{"formula": "ordered In0.2Ga0.4Al0.4Sb", "sg": "R3m", "case": "(11-20) face, 8.9 Å film", "xc": "PBE+D3", "electron affinity [eV]": 3.72}
{"formula": "hexagonal close-packed Re", "case": "(11-20) face, 5.5 Å film", "xc": "r2SCAN+SOC", "remark": "doubtful: it includes the strain energy of another functional's geometry", "surface energy [J/m2]": 3.38}
{"formula": "rutile GeO2", "sg": "P42/mnm", "case": "(101) face, 4.8 Å film", "xc": "HSE06@PBE", "calculated band gap [eV]": 5.28, "observed": "bulk GeO2 (rutile, P42/mnm): band gap = 4.6 eV (single crystal, spectroscopic ellipsometry)"}
{"formula": "Ga2TeSe", "sg": "P-6m2", "case": "neutral Ga vacancy (next to 1 Ga and 3 Se), 32-atom cell, from the pure elements", "xc": "PBE+D3(BJ)", "formation energy [eV]": 2.64}
{"formula": "PdTeSe", "sg": "C2/m", "case": "(010) surface, 4.0 Å film", "xc": "RPBE", "work function [eV]": 4.28}
{"formula": "TaCl2I2", "sg": "Immm", "case": "V(I)⁰ defect (site 2 of 2), 30-atom cell", "xc": "LDA", "net spin moment of the cell [μB]": 0.995, "largest spin moment on one atom [μB]": 0.214}
{"formula": "AlGaS3", "sg": "R3c", "xc": "PBE", "volume [Å³/atom]": 18.1}
{"formula": "ordered Sc0.5Al0.25In0.25N", "sg": "Pmm2", "xc": "r2SCAN+rVV10", "mean electron effective mass [m_e]": 0.55}
{"formula": "CuIn5O8", "sg": "F-43m", "xc": "PBE", "density of states within about 0.4 eV of the Fermi level [states/eV per atom]": 0.220}
{"formula": "Si2N2O", "sg": "Cmc21", "case": "B substituting for Si, 1 in 12", "xc": "PBE", "lattice constant a [Å]": 8.894, "lattice constant b [Å]": 5.491, "lattice constant c [Å]": 4.861, "mean distance from the doped site to its 4 nearest neighbours [Å]": 1.563, "change in volume per atom [%]": -2.518}
{"formula": "CoPtNi", "sg": "Imm2", "case": "(100) face, 4.0 Å film", "xc": "PBE", "surface energy [J/m2]": 2.10}
{"formula": "CuI", "sg": "P3m1", "case": "Te(I) defect (site 3 of 6), 5.56% Te", "xc": "PBE+D3(BJ)", "lattice constant a [Å]": 4.060, "lattice constant c [Å]": 21.09, "mean distance from the doped site to its 4 nearest neighbours [Å]": 2.570, "change in volume per atom [%]": -0.311}